Simulation summary

| compound | space group | system | measured | method | remark | result |
|---|---|---|---|---|---|---|
| intermetallic RuPt2NiAl4 | Pmmm, no. 47 | - | - | r2SCAN | - | atomic volume 13 A^3/atom |
| Cs2SnF6 (cesium hexafluorostannate(IV)) | P-3m1, no. 164 | (11-20)-oriented surface, film thickness 6.3 Å | - | PET-MAD-S 1.6 (machine-learned potential) | - | E_surf 0.3 J/m² |
| YInScAlN4 | Cm | - | - | HSEsol | - | computed energy gap 2.7 eV |
| lithium zinc oxide (Li6ZnO4) | P4_2/nmc, no. 137 | V_O⁰, 44-site supercell | - | PBE | - | avg. 1NN radial relaxation around the defect (+ outward, − inward) 0.051 Å; largest displacement of a host atom 0.398 Å |
| SiGe5N8 | I-4 | neutral Si-on-Ge antisite (site 1 of 2), 28-atom cell, from the pure elements | - | PBE+D3 | doubtful: it includes the strain energy of another functional's geometry | defect formation enthalpy ΔHf -2.6 eV |
| hexagonal close-packed titanium | - | - | volume 17.66 Å³/atom (diffraction) | PET-OMat-S (machine-learned potential) | - | atomic volume 17 A^3/atom |
| cobalt blue (CoAl2O4) | - | Ga_Co, site fraction 1/8 | - | r2SCAN | - | lattice constant a 8.092 Å; ⟨d⟩ from the doped site to its 4 NNs 1.866 Å; relative change in mean atomic volume 0.042 % |
| lithium tantalum oxide (Li5TaO5) | C2/m, no. 12 | F_O (site 2 of 3), 10% F-doped | - | PBE | doubtful | net spin magnetization integrated over the cell 1 μ_B |
| BaBiO2Cl(100) slab | Cmcm, no. 63 | film thickness 5.8 Å | - | LDA | - | E_surf 0.9 J/m² |
| Al5P2As3 | R3m | (11-20) surface, 5.9 Å film | - | PBEsol | - | IP 5.4 eV |
| 9R-zinc monosulfide(11-20) slab | - | film thickness 5.7 Å | ZnS (cubic, F-43m): electron affinity 3.9 eV (298 K) | PBEsol | - | EA 3.4 eV |
| SrTiO3 (strontium titanium trioxide) | P4/mmm, no. 123 | V_O⁰ (site 1 of 2), (001)-oriented, in-plane biaxial strain of +1.5%, supercell size 30 atoms | - | PBEsol+U | - | highest spin magnetic moment among all atomic sites 0.403 μ_B |
| FeAsCl(010) slab | Pmn2_1, no. 31 | film thickness 22.9 Å | - | PBE | doubtful | EA 4.6 eV |
| hafnium titanium telluride (Hf3TiTe8) | P2/m, no. 10 | - | - | PBE+D3(BJ) | - | lattice constant a 6.660 Å; b-axis length 3.836 Å; c-axis lattice parameter 12.95 Å; mass density 8.051 g cm⁻³; mean nearest-neighbor separation 2.827 Å; conventional-cell β 90.16 deg |
| intermetallic TiTaAl4 | P2/m, no. 10 | - | - | PET-OMat-S (machine-learned potential) | - | ΔEf -0.3 eV per atom |
| platinum palladium silicide (PtPdSi) | P31m, no. 157 | - | - | LDA | - | D(E) averaged from about 0.4 eV below to about 0.4 eV above EF 0.201 states/eV per atom |